Computed values

Within TM, monoclinic AlGaNP (space group No. 9) (remark: doubtful) is found to have a reciprocal of the direction-averaged inverse hole effective mass of 0.415 m_0.
Within PET-MAD-S 1.6 (machine-learned potential), tetragonal Al₃N₂P (space group No. 119) is found to have a cell volume per atom of 13 A^3/atom.
MgZnGe2O6 (space group C2/c) was studied in DFT-r2SCAN, where its static relative permittivity equals 9.
Within DFT (LDA), orthorhombic MoRh₂ (space group No. 63) is found to have a ΔE_f of -0.3 eV atom⁻¹.
6H-CSi (space group No. 186) (+3% biaxial strain in the (11-20) plane, other dimensions held) was studied in DD-RSH-CAM, where its computed E_g (direct) equals 4.225 eV. In the lab, unstrained CSi (3C, F-43m) shows a smallest direct gap of 6.0 eV (298 K).
orthorhombic CdO₃Sn (space group No. 63) was studied in N12 (remark: doubtful), where its static relative permittivity equals 18.
trigonal As₂Bi₄Se₃ (space group No. 164) was studied in B3LYP, where its computed VBM–CBM gap equals 1.1 eV.
tetragonal Al₂GaIn₂N₅ (space group No. 119) was studied in DFT-PBEsol, where its cell volume per atom equals 12 A^3/atom.
Within DFT-HSE06, rhombohedral CuScSe₂ (space group No. 166) is found to have a cell volume per atom of 25 A^3/atom.
ZrCu2Ge2 (space group Fmmm) was studied in DFT-r2SCAN, where its density of states N(E) averaged over approximately E_F ± 0.4 eV equals 0.307 states/eV per atom and its maximum zone-centre phonon frequency ω_max of the modelled cell equals 307.7 cm^-1.
Within DFT-r2SCAN, Ca3Mg (space group Pm-3m) is found to have a ΔE_f of 0.0 eV atom⁻¹.
Within DFT-PBEsol, tetragonal H₆Mg₂Sr (space group No. 123) is found to have a θ_D from elastic constants of 482.0 K.
rhombohedral C₂HgO₆Sr (space group No. 148) was studied in DFT-PBEsol, where its cell volume per atom equals 13 A^3/atom.
monoclinic Ag₇CuS₄ (space group No. 8) was studied in r2SCAN+D3(BJ), where its density of states N(E) averaged over approximately E_F ± 0.4 eV equals 0.057 states/eV per atom and its maximum zone-centre phonon frequency ω_max of the modelled cell equals 294.5 cm^-1.
Within HSEsol, trigonal Ir₂Si₃ (space group No. 164) is found to have a frequency of the lowest Γ-point optical mode (negative values denote imaginary frequencies) of 93.12 cm^-1.
monoclinic AuLaSe₂ (space group No. 12) was studied in DD-PBE0, where its computed E_g (direct) equals 1.974 eV.
KNa2Au3P2 (space group R-3m) (+3% shear strain between [1-100] and [0001]) was studied in DFT-HSE06 (remark: without LO-TO splitting), where its ω_max(Γ) equals 360 cm^-1.
Within SCAN, tetragonal AlIn₂ (space group No. 123) is found to have a cell volume per atom of 24 A^3/atom.
Within DFT (LDA), cubic AgPd₂Zn (space group No. 225) (at 16 GPa) (remark: without LO-TO splitting) is found to have an ω_max(Γ) of 248 cm^-1.
Within DFT-HSE06, orthorhombic Si₃Sn (space group No. 59) (-1.5% biaxial strain in the (010) plane) is found to have a cell parameter a of 3.970 Å, a b-axis lattice constant of 8.143 Å, a c of 5.649 Å, a ρ_calc of 3.691 g/cc, an average nearest-neighbor distance of 2.390 Å and a minimum distance from Sn to its nearest neighbors of 2.535 Å.
hexagonal HgP₂ (space group No. 194) (at 8 GPa) was studied in HSE06+D3(BJ) (remark: doubtful: it relaxed to a cell whose proportions differ from the given one's by over 8%), where its cell volume per atom equals 17 A^3/atom.
Within DFT-r2SCAN, trigonal CaSr₂Te₃ (space group No. 164) (remark: without LO-TO splitting) is found to have an ω_max(Γ) of 199 cm^-1.
Within DFT-r2SCAN, V2CrFe (space group C2) is found to have a density of states N(E) averaged over approximately E_F ± 0.4 eV of 0.842 states/eV per atom and a maximum zone-centre phonon frequency ω_max of the modelled cell of 337.9 cm^-1.
tetragonal CHf₂N₂Ti (space group No. 139) was studied in DFT (LDA) (remark: doubtful: it includes the strain energy of another functional's geometry), where its ΔE_f equals -1.8 eV atom⁻¹.
monoclinic LaSe₆Tl₃Y₂ (space group No. 12) was studied in SevenNet-l3i5 (machine-learned potential), where its speed of sound (shear waves, polycrystal) equals 1.687 km s⁻¹ and its θ_D from elastic constants equals 179.0 K.
tetragonal CaIn₂Te₄ (space group No. 87) was studied in DFT-r2SCAN (remark: without LO-TO splitting), where its ω_max(Γ) equals 192 cm^-1.
monoclinic BeBrCl₃Cu₂ (space group No. 8) (-2.4% biaxial strain in the (010) plane, other dimensions held) was studied in GLLB-SC, where its computed VBM–CBM gap equals 4.6 eV.
Within DFT-r2SCAN, rhombohedral K₂O₈PbSe₂ (space group No. 166) (-0.8% biaxial strain in the (11-20) plane) is found to have a c of 20.98 Å, a ρ_calc of 4.828 g/cc, an average nearest-neighbor distance of 1.869 Å, a minimum distance from O to its nearest neighbors of 1.636 Å, a maximum first-shell O–neighbour separation r_max of 1.653 Å and a lattice strain Δd/d_0 of the (11-20) planes of 0.683 %. In experiments on unstrained K2O8PbSe2 (R-3m), a = 5.706, c = 21.134 Å (298 K, powder X-ray diffraction).
tetragonal InTi₂W (space group No. 123) was studied in DFT-r2SCAN, where its density of states N(E) averaged over approximately E_F ± 0.2 eV equals 0.591 states/eV per atom, its avg. Fermi velocity v_F equals 3.603 10⁵ m/s, its unscreened plasma energy averaged over polarisation directions equals 3.747 eV, its free-carrier plasma energy in the ab plane equals 3.873 eV, its bare c-axis plasma frequency ω_p,c equals 3.481 eV and its direction-averaged ρλ equals 14.91 10⁻¹⁶ Ω m².
trigonal Al₂C₄Mo₃Nb₃ (space group No. 156) was studied in DFT (LDA), where its density of states N(E) averaged over approximately E_F ± 0.4 eV equals 0.568 states/eV per atom.
hexagonal AgLaSb (space group No. 187) was studied in DFT-HSE06, where its density of states N(E) averaged over approximately E_F ± 0.2 eV equals 0.619 states/eV per atom, its avg. Fermi velocity v_F equals 4.160 10⁵ m/s, its isotropic shear modulus μ (Hill approximation) equals 39.66 GPa, its VRH Young's modulus equals 99.75 GPa, its Poisson's ratio from the Hill-averaged bulk and shear moduli equals 0.258 and its isotropic aggregate V_P equals 4.023 km s⁻¹.
Within MACE-MPA-0 (machine-learned potential), tetragonal CoFeLaP₂ (space group No. 119) is found to have a frequency of the lowest Γ-point optical mode (negative values denote imaginary frequencies) of 80.03 cm^-1.